Calculated properties

* ScInO3 in R3c: SCAN hole mass (harmonic mean over directions) 1.931 m_e
* antifluorite magnesium silicide: HSE06@PBE calculated band gap 0.60 eV; vs lab value: band gap = 0.77 eV (antifluorite, 0 K)
* Li2ZrF6 (lithium hexafluorozirconate) in P-31m, +1% biaxial strain in the (0001) plane: DFT-LDA (remark: doubtful) hole mass (harmonic mean over directions) 2.101 m_e
* SnMo3S5Se3 in P3m1: PET-OMAD-S+D3(BJ) (machine-learned potential) shear modulus (Hill average) 41.45 GPa, Young's modulus (Hill average) 103.3 GPa, elastic constant C11 195.2 GPa, elastic constant C12 54.35 GPa, elastic constant C13 20.52 GPa, elastic constant C33 87.19 GPa
* Ti2TaC2Si in P3m1, +3% shear strain between [1-100] and [11-20]: r²SCAN (remark: doubtful: the average over energy may be far from the value at the Fermi level itself, and can even change the other way) density of states within about 0.4 eV of the Fermi level 0.321 states/eV per atom
* ordered Sc0.25In0.25Al0.5N in P2/m: DFT-LDA calculated band gap 1.78 eV
* YLiPCl in R3m, +2.25% biaxial strain in the (0001) plane: HSE06@PBE calculated band gap 2.88 eV
* Sn4Cu3Co in P3m1, on the lattice of CoCu3In4: GGA-PBEsol mean distance to the nearest neighbour 2.645 Å, mean distance from the Sn site to its 12 nearest neighbours 3.072 Å
* β-tridymite SiO2 in P63/mmc, -1% biaxial strain in the (11-20) plane: GGA-PBE strain normal to the (11-20) plane 1.001 %
* HfPt2Se6 in P-3m1: PBE+D3(BJ) density of states within about 0.2 eV of the Fermi level 0.130 states/eV per atom
* NiCo in Pm-3m: PET-OMat-S (machine-learned potential) formation energy 0.15 eV per atom
* Pt (platinum) in Fm-3m: RPBE bulk modulus 231 GPa; vs lab value: bulk modulus = 278 GPa
* Co3Zn2O8 in P63mc, +0.5% biaxial strain in the (0001) plane: SevenNet-0+D3(BJ) (machine-learned potential) energy relative to the unstrained cell 0.309 meV/atom, mean in-plane stress, positive in tension 0.980 GPa
* ScYTi2O6 in P3m1, at 1.5 GPa: SevenNet-0 (machine-learned potential) volume 11.3 Å³ per atom
* ordered Sn0.875Si0.125 in P3m1, +0.75% biaxial strain in the (0001) plane: SCAN volume 33.5 Å³ per atom
* AuNdOS in P4/nmm: MACE-MPA-0 (machine-learned potential) volume 17.7 Å³ per atom